Computed values

* TiCo2Al [P4/mmm], -4.5% uniaxial strain along [001]: DFT-LDA volume 11.4 Å³ per atom
* ilmenite-type manganese metagermanate [R-3, no. 148], +2% uniaxial deformation along [0001], cell otherwise fixed: GGA-PBEsol (remark: doubtful) hole mass (harmonic mean over directions) 2.400 m_e
* wolframite-type scandium tantalate, -4.5% biaxial strain parallel to (001): r2SCAN meta-GGA volume 11.0 Å³ per atom
* Ge₄Sn [I-4m2, no. 119]: r2SCAN meta-GGA density of states within about 0.2 eV of the Fermi level 0.020 states/eV per atom
* Fe₂SbPSe₆, two-dimensional crystal: GGA-PBEsol (remark: doubtful) work function 4.50 eV
* TaNbSe3 [P21/m], +1.5% uniaxial strain along [010]: GGA-PBE volume 20.7 Å³ per atom
* zincblende cadmium selenide: LDA+SOC calculated band gap 0.20 eV; vs measured: band gap = 1.7 eV (zincblende, 300 K)
* Hf₃Ti₃C₄ [P3m1, no. 156], at p = 8 GPa: GGA-PBEsol density of states within about 0.2 eV of the Fermi level 0.395 states/eV per atom
* rhombohedral graphite (carbon) [R-3m, no. 166], initialized in form 1 of R-3m: rVV10 shear modulus (Hill average) 113.0 GPa, Young's modulus (Hill average) 273.1 GPa, elastic constant C11 1037 GPa, elastic constant C12 182.0 GPa, elastic constant C13 -4.06 GPa, elastic constant C33 42.18 GPa; vs measured: C (diamond, Fd-3m): shear modulus = 534.3 GPa (Brillouin scattering), Young's modulus = 1140 GPa (approximate)
* L21 Ni₂MnIn: GGA-PBE volume 13.9 Å³ per atom; vs measured: volume = 14.01 Å³/atom (diffraction)
* TiMo2ReTe8 [Pmm2]: rev-vdW-DF2 lattice constant a 3.553 Å, lattice constant b 13.87 Å, lattice constant c 6.193 Å, density 7.873 g/cm³, mean distance to the nearest neighbour 2.726 Å
* Cu2MgSnS4 [P-3m1], at 6 GPa: GGA-PBE lattice constant a 3.677 Å, lattice constant c 14.03 Å, density 4.028 g/cm³, mean distance to the nearest neighbour 2.202 Å, shortest distance from Sn to its first shell of neighbours 2.597 Å, longest distance from Sn to its first shell of neighbours 2.597 Å
* ilmenite sodium bismuthate(V) [R-3, no. 148]: HSE06@PBE calculated band gap 2.62 eV; vs measured: band gap = 2.53 eV
* MnZn₃ [P4/mmm, no. 123], +2.25% biaxial strain parallel to (100): PET-OMat-S (machine-learned potential) volume 13.2 Å³ per atom; vs measured: unstrained MnZn3 (Pm-3m): volume = 14.38 Å³/atom (diffraction)
* cubic disodium sulfide: HSE06 hybrid DFT calculated band gap 3.37 eV
* TiCoNiSi₆ [P3m1, no. 156], ε_[1-100] = -1%, uniaxial: GGA-PBEsol lattice constant a 3.639 Å, lattice constant c 10.76 Å, density 4.461 g/cm³, mean distance to the nearest neighbour 2.314 Å, shortest distance from Ti to its first shell of neighbours 2.580 Å, longest distance from Ti to its first shell of neighbours 2.833 Å
* platinum(IV) sulfide [P-3m1, no. 164], ε_[1-100] = +3%, uniaxial: GFN1-xTB (tight binding) (remark: doubtful: the gap is so narrow that the bands may be crossed or inverted) calculated smallest direct gap 0.606 eV
* WTiC [R3m]: GGA-PBEsol density 10.85 g/cm³, mean distance to the nearest neighbour 2.093 Å, lattice constant a 3.000 Å, lattice constant c 14.36 Å, mean distance from the Ti site to its 3 nearest neighbours 2.089 Å
* NbAsP [Cm, no. 8], ε_[010] = -2.25%, uniaxial: SevenNet-0 (machine-learned potential) energy relative to the unstrained cell 2.030 meV/atom, uniaxial stress, positive in tension -1.627 GPa
* ZnNi2O4 [Fd-3m], +3.6% biaxial strain in the (111) plane, other dimensions held: GGA-PBE (remark: doubtful) energy relative to the unstrained cell 29.11 meV/atom
* In₂Pd₃Ge [R-3m, no. 166]: GGA-PBEsol (remark: doubtful: it includes the strain energy of another functional's geometry) formation energy -0.38 eV per atom
* stannic oxide [P3₁21, no. 152]: GGA-PBE formation energy -1.31 eV per atom; vs measured: SnO2 (rutile, P42/mnm): formation enthalpy = -138.8 kcal/mol
* SbInSe₂Te, two-dimensional crystal, both in-plane lattice constants changed by +2%: revPBE+D3(BJ) energy relative to the unstrained cell 5.890 meV/atom, mean in-plane stress, positive in tension 1.612 N/m
* MnP-type nickel monosilicide, -3% biaxial strain parallel to (001): GGA-PBE (remark: doubtful) energy relative to the unstrained cell 20.70 meV/atom
* InGa₂Al₃N₆ [Cm, no. 8], at p = 16 GPa: GGA-PBE lattice constant a 11.55 Å, lattice constant b 3.140 Å, lattice constant c 7.498 Å, density 5.304 g/cm³, mean distance to the nearest neighbour 1.885 Å, shortest distance from N to its first shell of neighbours 1.835 Å
* cubic strontium hafnate: r2SCAN meta-GGA formation energy -3.72 eV per atom; vs measured: SrHfO3 (monoclinic): formation enthalpy = -1827 kJ/mol, or -3.787 eV/atom
* B2 iron monosilicide: RPBE mean Fermi velocity 2.289 10⁵ m/s, energy relative to the P213 structure 25.25 meV/atom
* Li₂Mn₃NbO₈ [Cc, no. 9]: PBE+U volume 10.9 Å³ per atom
* YHO₂ [Pnma, no. 62]: mBJ calculated smallest direct gap 6.756 eV
* PbSi2Ge3 [Cm]: MACE-MPA-0 (machine-learned potential) lowest optical phonon at the zone centre (negative if imaginary) 53.64 cm⁻¹
* AgAl₃ [P6₃/mmc, no. 194]: GGA-PBE density 4.237 g/cm³, mean distance to the nearest neighbour 2.662 Å, lattice constant a 4.573 Å, lattice constant c 8.171 Å, mean distance from the Ag site to its 11 nearest neighbours 2.839 Å
* Y₆AlGaN₈ [C2/m, no. 12], using the Y₆ScGaN₈ cell parameters: DFT-LDA hole mass (harmonic mean over directions) 0.466 m_e